Computed values

Formula  Symmetry  System  Theory  Average volume per atom [A^3/atom]  observed
ordered In1.5Al0.5O3  R3  +1.5% biaxial strain parallel to (11-20)  PBEsol  12  -
Fe7Co intermetallic  Immm  -  MEAM (force field)  12  -
ordered Sc0.5In0.5N  C2/m  +0.75% biaxial strain parallel to (001)  MACE-MPA-0 (machine-learned potential)  12  -
CO2  C2  -  CHGNet 0.3.0 (machine-learned potential)  9  CO2 (Pa-3): volume = 14.82 Å³/atom (150 K, diffraction)
WC-type NNb  P-6m2  -  r2SCAN  11  volume = 10.44 Å³/atom (diffraction)
strontium magnesium selenide (SrMgSe2)  R-3m  -0.75% biaxial strain parallel to (0001)  PET-OMat-S+D3(BJ) (machine-learned potential)  24  -
AsBrCdHg  R3m  uniaxially strained by -2.4% along [0001]  PET-OMat-S+D3(BJ) (machine-learned potential)  31  -
CdZnH2F2  Cmmm  at 10 GPa  SevenNet-0 (machine-learned potential)  11  -
HfGeSi4N8  I-4  -  PBEsol  11  -
strontium lead titanium oxide (Sr2PbTiO6)  Fm-3m  -  LDA  13  -
ordered Sn0.2Si0.8C  R3m  -0.5% biaxial strain parallel to (0001)  SevenNet-l3i5 (machine-learned potential)  11  -
C2GeSi2Sn  Imm2  pressure: 3 GPa  LAK  15  -